Computed values

Compound & Symmetry & System & Functional & Remark & Result & lab value \\
\hline
Mo2 Nb2 W1 & I4/mmm, no. 139 & - & GGA-PBE & - & density of states within about 0.2 eV of the Fermi energy 0.538 states/eV per atom & - \\
C1 Ge1 & P3m1, no. 156 & - & SevenNet-0 (machine-learned potential) & - & formation energy from the elements 0.41 eV/atom & - \\
Fe3 Mn3 Pb2 & P-6m2, no. 187 & - & PET-OMat-S (machine-learned potential) & - & volume per atom 15.8 Å³/atom & - \\
Cd4 Mg3 Te8 Zn1 & I-4m2, no. 119 & under an applied pressure of 1 GPa & GGA-PBEsol & - & effective mass of electrons 0.11 m_e & - \\
1T-HfS2 & - & - & PBE+D3(BJ) & - & lattice parameter along the a axis 3.605 Å; length of lattice vector c 5.746 Å; crystal density 6.229 g/cm^3; average nearest-neighbor distance 2.541 Å; shortest Hf nearest-neighbor distance 2.541 Å & a = 3.63, c = 5.86 Å (1T layered), density 6.03 g/cm³ \\
S2 Sn1 & I-42d, no. 122 & (001) in-plane biaxial strain of +1.2% & GGA-PBE & - & volume per atom 31.3 Å³/atom & - \\
Al1 B1 N1 P1 & P3m1, no. 156 & - & GGA-PBEsol & doubtful & static dielectric constant κ 10.4 & - \\
Hf2 N3 Zr2 & R3m, no. 160 & - & PET-OMat-S (machine-learned potential) & - & volume per atom 13.6 Å³/atom & - \\
Al2 As1 Sb1 & P3m1, no. 156 & - & SCAN & - & effective mass of electrons 0.16 m_e & - \\
TiWO4 & I-4m2 & - & MS2 & - & density of states within about 0.2 eV of the Fermi energy 0.301 states/eV per atom & - \\
Al1 In1 N3 Y1 & Imm2, no. 44 & under an applied pressure of 8 GPa & PET-OMAD-S (machine-learned potential) & - & volume per atom 11.3 Å³/atom & - \\
Co3 Ni1 Pt1 Si5 & P4mm, no. 99 & - & PET-OMat-S (machine-learned potential) & - & lowest Γ-point phonon frequency excluding acoustic modes (imaginary reported as negative) -58.57 cm-1 & - \\
C2 Si1 Zr1 & P3m1, no. 156 & - & GGA-PBEsol & - & volume per atom 13.2 Å³/atom & - \\
In1 Li1 S2 & Pna21, no. 33 & - & GGA-PBEsol & - & lowest Γ-point phonon frequency excluding acoustic modes (imaginary reported as negative) 53.26 cm-1; average high-frequency dielectric constant 5.091; isotropically averaged refractive index n(λ → ∞) 2.256 & refractive index 2.0666 (single crystal, at 10000 nm, middle principal value, as-grown) \\
Al4 As2 P1 Sb1 & I-4, no. 82 & (110) in-plane biaxial strain of +2.4% & GGA-PBEsol & - & volume per atom 24.5 Å³/atom & - \\
LiAsVO4 & Cmcm & - & PBE+U & - & lattice parameter along the a axis 5.784 Å; unit cell dimension b 8.848 Å; length of lattice vector c 6.272 Å & - \\